Simulation summary

Al3B5C (Amm2), +1.5% (001) biaxial strain
functional: PBE
volume: 8.9 Å³ per atom

SnSi4C5 (I-4m2)
functional: HSE06
theoretical band gap: 1.93 eV

Sc5AlIn2N8 (P2)
functional: PBEsol
lattice constant a: 5.491 Å
lattice constant b: 6.305 Å
lattice constant c: 5.493 Å
density: 5.495 g/cm³
mean distance to the nearest neighbour: 2.177 Å
β of the conventional cell: 109.4 °

Ba3Al2TiO8 (Cm)
functional: PBE
theoretical band gap: 2.34 eV

Sc2Ge2Se5, freestanding sheet, in-plane strain: +2%, biaxial
functional: LDA
ionization potential: 6.05 eV

HfZrW2Cr2 (Imm2)
functional: SevenNet-0 (machine-learned potential)
bulk modulus: 198 GPa

SbBN2 (P3m1)
functional: PET-OMAD-S (machine-learned potential)
energy of formation: 0.28 eV per atom

Hf2NiCu (Amm2), -0.8% biaxial strain in the (010) plane
functional: PET-OMat-S (machine-learned potential)
volume: 16.5 Å³ per atom

Cs2Tl2I3Cl3 (R3m), -0.5% (0001) biaxial strain
functional: LDA
mean electron mass: 0.22 electron masses

K2CoTiO4 (Pmm2), at 12 GPa
functional: PBEsol
longest distance from K to its first shell of neighbours: 2.922 Å
change in volume: -9.162 %

In2GeHfO7 (Cm), -3% (001) biaxial strain
functional: PBE
energy relative to the unstrained cell: 15.58 meV/atom
mean in-plane stress, positive in tension: -5.668 GPa

β-MoSi2 (P6222)
functional: r2SCAN
elastic constant C33: 447.4 GPa
elastic constant C44: 155.8 GPa
Poisson's ratio (Hill average): 0.203
longitudinal speed of sound in a polycrystal: 8.351 km/s
transverse speed of sound in a polycrystal: 5.096 km/s
elastic Debye temperature: 706.9 K
measured: MoSi2 (I4/mmm): Poisson's ratio = 0.15 (single crystal, ultrasonic pulse echo at room temperature), Debye temperature = 759 K (single crystal, from elastic constants, from pulse-echo elastic constants at room temperature)